Computed values

SrGeP₂O₈ (C2/m, no. 12), uniaxially strained by +0.5% along [010] | r²SCAN | lattice parameter a: 7.834 Å | lattice parameter b: 5.116 Å | lattice constant c: 7.337 Å | ρ: 3.966 g/cm³ | mean nearest-neighbour distance: 1.644 Å | min. Ge–1NN distance: 1.826 Å
Al₆As₅Sb (P4̄m2, no. 115) | r²SCAN | lattice parameter a: 4.075 Å | lattice constant c: 17.27 Å | ρ: 3.811 g/cm³ | mean nearest-neighbour distance: 2.484 Å
AlB₄N₅ (I4̄, no. 82), 6 GPa | r²SCAN | lattice parameter a: 5.910 Å | lattice constant c: 3.772 Å | ρ: 3.535 g/cm³ | mean nearest-neighbour distance: 1.589 Å | min. N–1NN distance: 1.559 Å | longest N–X distance (X = first-shell neighbor): 1.611 Å
BeHF (I2₁2₁2₁, no. 24), (100) plane strained biaxially by -3% | r²SCAN (remark: doubtful: two programs disagree under PBEsol) | lattice parameter a: 4.066 Å | strain component in the direction normal to (100): 0.177 %
MnPb2 (I4/mcm) | r²SCAN | lattice parameter a: 7.091 Å | lattice constant c: 5.916 Å | ρ: 10.48 g/cm³ | mean nearest-neighbour distance: 3.000 Å | min. Pb–1NN distance: 3.020 Å | longest Pb–X distance (X = first-shell neighbor): 3.813 Å
InAlPAs (Pmm2), -1.2% biaxial strain in the (010) plane | r²SCAN | lattice parameter a: 4.022 Å | lattice parameter b: 4.131 Å | lattice constant c: 5.722 Å | ρ: 4.326 g/cm³ | mean nearest-neighbour distance: 2.441 Å | min. In–1NN distance: 2.545 Å
HfCaN₂ (R3̄m, no. 166) | HSE | lattice parameter a: 3.279 Å | lattice constant c: 16.75 Å | ρ: 7.878 g/cm³ | mean nearest-neighbour distance: 2.296 Å | average distance d_avg from Hf to the 6 nearest atoms: 2.235 Å
RhMg₂ (C2/m, no. 12) | r²SCAN | lattice parameter a: 4.489 Å | lattice parameter b: 4.489 Å | lattice constant c: 5.514 Å | ρ: 4.953 g/cm³ | mean nearest-neighbour distance: 2.666 Å | average distance d_avg from Rh to the 8 nearest atoms: 2.668 Å
Ga7As4Sb3 (R3m), at 8 GPa | r²SCAN | lattice parameter a: 4.012 Å | lattice constant c: 68.95 Å | ρ: 5.978 g/cm³ | mean nearest-neighbour distance: 2.417 Å | min. As–1NN distance: 2.374 Å | longest As–X distance (X = first-shell neighbor): 2.429 Å
SiP (R3m, no. 160), uniaxially strained by +1% along [11̄00] | rev-vdW-DF2 | lattice parameter a: 3.554 Å | lattice constant c: 22.71 Å | ρ: 2.383 g/cm³ | mean nearest-neighbour distance: 2.282 Å | min. Si–1NN distance: 2.282 Å | longest Si–X distance (X = first-shell neighbor): 2.371 Å; vs experiment: unstrained SiP (Cmc21): density 2.4 g/cm³ (powder)
Li₃Cs₂I₅ (C2/m, no. 12), 6 GPa | GGA-PBEsol | lattice parameter a: 15.53 Å | lattice parameter b: 4.226 Å | lattice constant c: 9.697 Å | ρ: 5.282 g/cm³ | mean nearest-neighbour distance: 2.770 Å | min. Li–1NN distance: 2.554 Å; vs experiment: Li3Cs2I5 (C2/m): a = 16.668, b = 4.721, c = 10.987 Å (on the paper's own axes)
Na₂RbH₃ (Immm, no. 71), uniaxially strained by +1.5% along [001] | HSE | lattice parameter a: 3.872 Å | lattice parameter b: 4.747 Å | lattice constant c: 12.18 Å | ρ: 1.996 g/cm³ | mean nearest-neighbour distance: 2.439 Å | min. Na–1NN distance: 2.301 Å
Hf2ZrSe2Te4 (P3m1), -0.8% uniaxial strain along [11-20] | r²SCAN+D3(BJ) | lattice parameter a: 3.903 Å | lattice constant c: 19.80 Å | ρ: 7.130 g/cm³ | mean nearest-neighbour distance: 2.789 Å | min. Te–1NN distance: 2.863 Å | longest Te–X distance (X = first-shell neighbor): 2.915 Å
SnMg₂SiP₄ (I4̄, no. 82) | HSE | lattice parameter a: 5.796 Å | lattice constant c: 10.87 Å | ρ: 2.905 g/cm³ | mean nearest-neighbour distance: 2.359 Å
B₅N₄P (I4̄, no. 82), uniaxially strained by +1.6% along [001] | r²SCAN | lattice parameter a: 6.032 Å | lattice constant c: 3.884 Å | ρ: 3.315 g/cm³ | mean nearest-neighbour distance: 1.622 Å | min. B–1NN distance: 1.593 Å | longest B–X distance (X = first-shell neighbor): 1.845 Å
scheelite VLuO₄, 5 GPa | HSE | lattice parameter a: 4.929 Å | lattice constant c: 10.91 Å | ρ: 7.264 g/cm³ | mean nearest-neighbour distance: 1.801 Å | min. V–1NN distance: 1.704 Å | longest V–X distance (X = first-shell neighbor): 1.704 Å; vs experiment: VLuO4 (zircon type, I41/amd) at ambient pressure: density 6.23 g/cm³